Simulation summary

Ru (Fm-3m) / DFT (PBEsol) / atomic volume 13.4 Å³/atom; vs measured: Ru (P63/mmc): volume = 13.55 Å³/atom (diffraction)
AlGaP2 (P-4m2) / AM05 / atomic volume 20.6 Å³/atom
tetragonal TiNbRuAl2 (I4mm, #107) / r2SCAN meta-GGA / atomic volume 15.5 Å³/atom
fluorite CaF2 / vdW-DF-cx / atomic volume 13.6 Å³/atom; vs measured: volume = 13.59 Å³/atom (diffraction)
hexagonal TaGe2 (P6222, #180) / DFT (PBEsol) / atomic volume 15.8 Å³/atom; vs measured: volume = 15.79 Å³/atom (diffraction)
cubic EuS (Fm-3m, #225) / DFT (PBEsol) / atomic volume 23.3 Å³/atom; vs measured: volume = 26.58 Å³/atom (diffraction)
tetragonal Zr3Si2 (P4/mbm, #127) / DFT (PBE) / atomic volume 18.7 Å³/atom
orthorhombic ZnS (Cmc21, #36) / DFT-LDA / atomic volume 18.7 Å³/atom; vs measured: ZnS (P63mc): volume = 19.81 Å³/atom (diffraction)
MgBr2 (C2/m) / MACE-MPA-0+D3(BJ) (machine-learned potential) / atomic volume 26.2 Å³/atom
monoclinic Ag3SnP7 (P21/m, #11) / DFT (PBEsol) / atomic volume 19.5 Å³/atom; vs measured: volume = 19.82 Å³/atom (diffraction)
tetragonal BaSrTiSnO6 (I-4, #82) / revPBE / atomic volume 13.8 Å³/atom
monoclinic HfO2 / MACE-MPA-0 (machine-learned potential) / atomic volume 11.8 Å³/atom; vs measured: volume = 11.53 Å³/atom (diffraction)
cubic Zn4TeSe3 (P-43m, #215) / DFT (PBE) / atomic volume 25.0 Å³/atom
monoclinic ThTe2I2 (C2/m, #12) / PET-OMat-S+D3(BJ) (machine-learned potential) / atomic volume 38.4 Å³/atom; vs measured: volume = 39.44 Å³/atom (diffraction)
demicheleite-(I) (BiSI) (Pnma) / MACE-MPA-0 (machine-learned potential) / atomic volume 33.6 Å³/atom; vs measured: volume = 29.62 Å³/atom (diffraction)
monoclinic Au4In4Sn3Sb (Pm, #6) / r2SCAN meta-GGA / atomic volume 24.7 Å³/atom
HfTiSi4 (Amm2) / DFT (PBEsol) / atomic volume 14.9 Å³/atom
orthorhombic FeNbO4 (Cmmm, #65) / DFT (PBEsol) (remark: not the ground state) / atomic volume 11.0 Å³/atom; vs measured: FeNbO4 (P2/c): volume = 10.82 Å³/atom (diffraction)
orthorhombic PtNiAlAs (Pmn21, #31) / PET-OMat-S (machine-learned potential) / atomic volume 15.2 Å³/atom
tetragonal In5As3Sb2 (I-4m2, #119) / DFT (PBEsol) / atomic volume 30.7 Å³/atom
LN-type ZnTiO3 / DFT (PBE) / atomic volume 10.6 Å³/atom
BaAg2SnSe4 (I222) / PET-OMat-S (machine-learned potential) / atomic volume 29.5 Å³/atom; vs measured: volume = 27.81 Å³/atom (298 K, diffraction)
GeHf4SnN8 (Pm) / PET-OMat-S+D3(BJ) (machine-learned potential) / atomic volume 15.1 Å³/atom
monoclinic Cd2Hg2TeSSe2 (Pm, #6) / DFT (PBE) / atomic volume 31.2 Å³/atom